Calculated properties

BaO6Ta2 in Pbam / r²SCAN / electron effective mass in the lightest direction 0.90 m_e / m*_e along the heaviest axis 3.89 m_e / energy separation to the next conduction band at the CBM 0.13 eV / minimum energy separation to the next conduction band for states near the CBM 0.09 eV / energy of the lowest opposite-spin conduction state above the conduction band minimum 0.00 eV / m_h* along the lightest direction 1.05 m_e
Ac2InTl in Fm-3m / r²SCAN / ρ 9.19 g/cc / energy relative to the most stable decomposition products 45 meV atom⁻¹ / E_coh per atom 3.40 eV per atom / total DOS at the Fermi energy 0.66 per eV per atom
Au3Sb4Sm3 (110) surface in I-43d / r²SCAN / specific surface energy 0.98 J m-2
Hg7CdZn24S32 in Cm / r²SCANh / theoretical band gap in the presence of spin-orbit coupling 2.46 eV / ρ 5.09 g/cc / energy relative to the most stable decomposition products 14 meV atom⁻¹
B20 RuSi / HSE06 / theoretical smallest valence-to-conduction band separation at the same k-point 0.83 eV / ρ 8.35 g/cc / energy relative to the most stable decomposition products -105 meV atom⁻¹; vs measured: band gap = 0.26 eV (electrical transport), density = 8.3 g/cm³ (cubic, T^4)
CsCd(NO2)3 in R3 / r²SCAN+rVV10 / modulus of elasticity in shear 16 GPa / modulus of elasticity 42 GPa
Al2CuRh in Cmme / r²SCAN / ρ 6.95 g/cc / energy relative to the most stable decomposition products -39 meV atom⁻¹ / E_coh per atom 4.88 eV per atom / total DOS at the Fermi energy 0.08 per eV per atom
BeHg2Te3 in Cmc2_1 / SCAN / atomic volume 29.6 A^3/atom
KGeON in Pca21 / r²SCAN / enthalpy of formation -1.16 eV per atom
LaCu4Si2 in Cmmm / r²SCAN / atomic volume 15.5 A^3/atom
KC4O3N2H4I in P2_1/c / r²SCAN / Wulff shape elongation 1.404 / flatness of the crystal's equilibrium form 1.56 / area fraction of the dominant facet family in the Wulff shape 28 % / Wulff-averaged surface energy 0.11 J m-2 / ΔE_f (5 nm particle) -0.712 eV per atom
CdMg17S18Se18Zn18 in P3m1 / r²SCANh / enthalpy of formation -1.26 eV per atom
D023 Al3Hf / PBEsol / atomic volume 16.8 A^3/atom
GeO8Zr3 in I-42m / TASK / theoretical min. direct gap minus E_g (TASK mGGA) 0.13 eV
ZnInAsTe in R3m / DD-r²SCANH with spin-orbit coupling / E_g^dir − E_g (DD-r2SCANH) 0.00 eV
SrPd5 in P6/mmm, (21-31) surface / r²SCAN / work function Φ 4.17 eV
GeRbSe4Sm in P2_12_12_1 / G0W0@r²SCAN (remark: 4f levels left out) / theoretical G₀W₀ quasiparticle band gap 3.16 eV; vs measured: band gap = 2.2 eV
Sr2NbO4Cl in Pbcm / DD-r²SCANH with spin-orbit coupling / E_g^dir − E_g (DD-r2SCANH) 0.01 eV
Mg4STe3 in P-43m / HSE06 / theoretical smallest valence-to-conduction band separation at the same k-point 2.87 eV / theoretical band gap in the presence of spin-orbit coupling 2.62 eV
cubic AsB in F-43m / HSE06 / theoretical E_gap 1.82 eV; vs measured: band gap = 1.83 eV (zincblende, single crystal, UV-Vis transmission)
hexagonal YGaO3 in P63cm / r²SCAN+rVV10 / atomic volume 12.2 A^3/atom
Ga3YZr in Cmcm, face: (0 1 0) / r²SCAN / γ_(010) for the most stable termination 1.05 J m-2 / (010) work function for the energetically most favorable termination 2.68 eV
In15MnP8Sb8 in C2 / r²SCAN+rVV10 / atomic volume 29.4 A^3/atom
MgNiSc in P-62m / r²SCAN / enthalpy of formation -0.23 eV per atom